Computed values

According to r2SCAN, zinc-blende InN has a net magnetization of 0.00 Bohr magnetons per atom.
According to r2SCAN, S4 Sc6 Se1 [C2/m] has an avg. imaginary dielectric constant from band-to-band transitions (800–2500 nm) of 40.2, an average 700–1350 nm optical absorption per particle volume for a small spherical nanoparticle in water of 5.2 μm² per μm³ and an average 400–700 nm optical absorption per particle volume for a small spherical nanoparticle in water of 43.3 μm² per μm³.
At the r2SCAN level, Ga2 N1 Y4 [I4/mmm] shows a ΔHf of -0.94 eV/atom.
According to r2SCAN, from the optical spectrum, NaLiAu4 [F-43m] has a plasma frequency of the Drude term of 5.92 eV.
According to PBEsol, MgHg2 [I4/mmm] has a density ρ of 11.16 g cm⁻³, an energy above the convex hull of competing phases of -16 meV atom⁻¹ and a Fermi-level density of states of 0.25 per eV per atom.
At the r2SCAN+rVV10 level, Ca1 Li2 O4 [C2/m] shows a ΔHf of -1.80 eV/atom.
At the HSE06 level, O6 Os1 Ti1 Y1 [P312] shows a static relative permittivity of 25.6.
At the Meep, on r2SCAN with the gap of HSE06 level, Ba2BiAlSe5 [Pnma] shows a WGP extinction ratio at 248 nm of 32.7 dB and a 248 nm transmittance as a wire-grid polarizer of 45 %.
At the r2SCAN level, Li7NbO6 [R3] shows an average volume per atom of 9.1 Å^3/atom.
At the r2SCAN level, Ga2 Mg3 Sr1 [P6/mmm] shows a density ρ of 3.43 g cm⁻³, an energy above the convex hull of competing phases of 94 meV atom⁻¹, an atomisation energy per atom of 2.33 eV/atom and a Fermi-level density of states of 0.39 per eV per atom.
According to r2SCAN+U, Ag3 Bi2 Na1 Ni4 O24 V6 [I2₁2₁2₁] (remark: the magnetic order is undecided) has a site magnetic moment (max.) of 1.70 μ_B, a saturation magnetization of 0.00 T and an energy by which FM order is favored over the best competing order of -1 meV per magnetic atom.
At the HSE06 level, Ge1 S1 Se1 [I2₁2₁2₁] shows a calculated min. direct gap of 2.91 eV.
According to r2SCAN, GdYO3 [R-3] has a site magnetic moment (max.) of 6.84 μ_B, a saturation magnetization of 0.00 T and an energy by which FM order is favored over the best competing order of -2.9 meV per magnetic atom.
At the PBEsol level, Al1 O4 W1 [Pmn2₁] shows a net magnetization of 0.00 Bohr magnetons per atom.
At the r2SCAN level, Al2 Ge1 Zn1 [P4/mmm] shows a current spin polarization (I_maj − I_min)/(I_maj + I_min) of 0.00 %, a lowest intraband plasma frequency over all polarization directions of 11.44 eV, a largest plasma energy ħω_p along any direction of 11.68 eV, a product of bulk resistivity and electron mean free path of 5.9 10⁻¹⁶ Ω m², a ρλ along the best axis of 5.8 10⁻¹⁶ Ω m² and a ρ0λ along the worst transport axis of 6.1 10⁻¹⁶ Ω m².
At the r2SCAN level, Al2 O5 Ti1 [Pnma] (remark: without LO-TO splitting) shows an ω_max(Γ) of 977 cm⁻¹.
At the phonons at Γ and the response to a field (r2SCAN) level, As1 I1 Mg1 Zn1 [P3̄m1] (temperature: 900, bands: hse06, carriers: holes, doping: 19) shows a static dielectric constant used in AMSET of 14.8 and an effective polar-optical-phonon (POP) energy of 30 meV.
According to r2SCAN+rVV10, As2 Se3(100) surface [C2/m] has an E_vac − E_VBM of 5.28 eV.
According to PBEsol, B1 Ga1 Sc3 [Pm3̄m] has a bulk modulus B0 of 82 GPa.
At the r2SCAN level, F9 O6 Y7 [Pc] shows a ΔHf of -4.26 eV/atom.
At the HSE06 level, In1 S1 [Pnnm] shows a calculated E_gap of 2.35 eV. In experiments on it, the band gap is 2.11 eV (orthorhombic, single crystal, 10 K, optical absorption).
At the r2SCAN level, Bi2 S4 Sn1 [Pnma] shows a density ρ of 5.84 g cm⁻³, an energy above the convex hull of competing phases of 30 meV atom⁻¹ and an atomisation energy per atom of 3.22 eV/atom.
According to HSE06, Pd3 Pt1 Rb2 Se6 [P3̄m1] has a calculated min. direct gap of 1.99 eV.
According to AMSET without the carriers' screening of phonons (r2SCAN's bands fitted to HSE06's, with spin-orbit coupling), Ga1 Ge2 Sb1 Te6 [P3̄1c] has a p-type conductivity at p = 10¹⁹ cm⁻³ and 600 K (AMSET) of 17 S/cm and a μh (p = 10¹⁹ cm⁻³, 600 K, AMSET) of 11 cm²/Vs.
According to Meep, on r2SCAN+rVV10, Se5 Ta1 [Cmcm] has a WGP extinction ratio at 365 nm of 15.8 dB and a 365 nm transmittance as a wire-grid polarizer of 72 %.
At the the Boltzmann equation for a metal (on r2SCAN's electron-phonon coupling, with PBEsol's spin-orbit correction) level, In1 Ir2 Sc1 [Fm3̄m] (spin-orbit: if heavy) shows a ρph(300 K) of 10.11 uOhm cm, a r2SCAN electron-phonon resistivity at 300 K in the lowest-resistivity direction, including any SOC correction of 10.11 uOhm cm, a resistivity along the most resistive direction divided by that along the least resistive (r²SCAN, any spin-orbit correction included) of 1.00, a r2SCAN electron mean free path at 300 K, including any spin-orbit correction of 58.5 nm, an electron transport relaxation time τtr at 300 K (Drude model, r2SCAN, incl. any SOC correction) of 79.3 fs and a 300 K resistivity of 8-nm-wide square nanowires from r2SCAN, corrected for spin-orbit interaction where applicable of 76.5 uOhm cm.
At the r2SCAN, with independent particles level, Al2 Ir1 Re2 [I4/mmm] shows an optical constant k of the film at 193 nm of 2.21, an index of refraction of the film at 193 nm of 2.02 and a layer thickness d (OD = 3, λ = 193 nm) of 48 nm.
According to r2SCAN+rVV10, Ca2Sn3Si3O11 [P-6] has an average volume per atom of 14.7 Å^3/atom.
According to Boltzmann equation in the hybrid HSE06, delafossite CuFeO₂ (temperature: 300) (remark: without scattering by spins) has an orientationally averaged κph at T = 300 K from the BTE with HSE06 force constants of 23.94 W/m-K, a HSE06-BTE phonon thermal conductivity at 300 K, minimised over all directions of 17.87 W/m-K and a HSE06 Boltzmann-transport lattice thermal conductivity anisotropy (highest/lowest direction) at 300 K of 2.02. As measured, it has a thermal conductivity of 8.6 W/(m K) (301 K).
At the r2SCAN level, Fe2 O5 Sr2 [Pbam] shows an average volume per atom of 12.8 Å^3/atom. Experiment gives Fe2 O5 Sr2 (Ima2) a volume of 13.57 Å³/atom (diffraction).
At the B3LYP level, B1 Li1 Mg2 Te4 [I4̄2m] shows a calculated min. direct gap of 3.46 eV, a bandgap calculated with spin–orbit coupling (SOC) of 3.02 eV, a density ρ of 4.01 g cm⁻³ and an energy above the convex hull of competing phases of 129 meV atom⁻¹.
According to strained cells' stresses (r2SCAN+rVV10), Al1 Au1 Ge1 Te4 [I4̄] (temperature: 600, bands: hse06, carriers: holes, doping: 19) has a longitudinal modulus used as AMSET input of 65 GPa.